SrPbTi2O6 (P4/mmm) was studied in rSCAN (remark: doubtful), where its electron effective mass equals 0.66 m0. Within GGA-PBE, SrGa2P2 (P63/mmc) (lattice fixed to that of CaGa2P2) is found to have a G_VRH of 47.71 GPa, a VRH Young's modulus of 118.9 GPa, a second-order elastic constant C11 of 142.4 GPa, a second-order elastic constant C12 of 47.53 GPa, a second-order elastic constant C13 of 45.51 GPa and a second-order elastic constant C33 of 139.6 GPa. Ge4S2SeTe (Pm) (ordered, space group Pm, 22% unlike pairs) was studied in HSE06 hybrid DFT, where its calculated band gap equals 0.94 eV. ZrHfSiGe (Pmmm) (lattice fixed to that of ZrTiSiGe) was studied in GGA-PBEsol, where its mean NN distance equals 2.688 Å and its average nearest-neighbor distance at the 12-coordinate Hf site equals 2.875 Å. Within GGA-PBEsol, InGaAl3As5 (Imm2) is found to have an electron effective mass of 0.07 m0. Within GGA-PBE, CsLaNF (R3m) (+3% [11-20] uniaxial strain) is found to have an average volume per atom of 23.4 A^3/atom. Within PW91, ScAlN2 (P4/mmm) is found to have a calculated minimum direct band gap of 0.727 eV. Within vdW-DF-cx, Mg3Cd2O5 (I4/mmm) (+1.2% equibiaxial strain in (100)) (remark: doubtful) is found to have an orientationally averaged effective hole mass (harmonic average) of 0.694 m0. zirconium oxide sulfide (ZrOS) (F-43m) was studied in GGA-PBE, where its formation energy from the elements equals -1.84 eV atom⁻¹. Within GGA-PBEsol, Pb4S3Se (Pm) is found to have a lowest zone-centre optic mode frequency (negative when imaginary) of 33.39 cm⁻¹. potassium metal (K) (Im-3m) was studied in GGA-PBE, where its bulk modulus K equals 4 GPa. Experiment gives it a bulk modulus of 3.2 GPa (experimental value quoted from Kittel's table). Within GGA-PBEsol, In2Al4NP5 (Cm) is found to have an average volume per atom of 20.0 A^3/atom. Within GGA-PBEsol, D022 niobium trialuminide (+1.2% [001] uniaxial strain) is found to have an average strain perpendicular to the loading direction of -0.158 %. Within PBE+D3, aluminum trichloride (AlCl3) (C2/m) ((001)-plane biaxial strain: +2.4%, cell clamped out of plane) is found to have an electron effective mass of 0.57 m0. Within PET-OMat-S (machine-learned potential), Cs2SnBr3I3 (Fmm2) (under +3% shear between [001] and [010]) is found to have an E_strain of 0.561 meV/atom and a tangential stress of 0.132 GPa. Within r2SCAN meta-GGA, HfFe2 (Fd-3m) is found to have a DOS near E_F (about ±0.2 eV) of 0.478 states/eV per atom, a spin polarization around the Fermi energy of -3.81 % and a largest single-site spin moment (m_max) of 2.379 μB. Within GGA-PBEsol, cadmium diarsenide (CdAs2) (I4122) (+1% equibiaxial strain in (001)) is found to have a strain perpendicular to the (001) plane of -0.824 %. Within revTPSS, InAlBi2 (R3m) (+1.6% equibiaxial strain in (0001)) (remark: doubtful) is found to have a DOS near E_F (about ±0.2 eV) of 0.049 states/eV per atom. Within GGA-PBEsol, HfGe2Si3N8 (C2) is found to have an average volume per atom of 10.9 A^3/atom. YAgSTe (Pmm2) (+1% biaxial strain in the (001) plane) was studied in PET-OMat-S+D3(BJ) (machine-learned potential), where its average volume per atom equals 24.8 A^3/atom. Within DFT-LDA, TiHf3C3N (R3m) (-0.5% equibiaxial strain in (0001)) is found to have a DOS near E_F (about ±0.2 eV) of 0.195 states/eV per atom. Fe3NiO4 (Pmmm) (-1% equibiaxial strain in (001)) was studied in DFT-LDA (remark: doubtful), where its net magnetization equals 1.70 μ_B/atom. Within PW91, alpha-lithium iodate ((0001)-plane biaxial strain: +2%, cell clamped out of plane) is found to have an E_strain of 3.855 meV/atom and an avg. in-plane stress (+ = tension) of 2.295 GPa. CsLuF4 (R-3m) was studied in GGA-PBE (remark: doubtful; without LO-TO splitting), where its maximum zone-center phonon frequency (no LO-TO splitting) equals 459 cm⁻¹.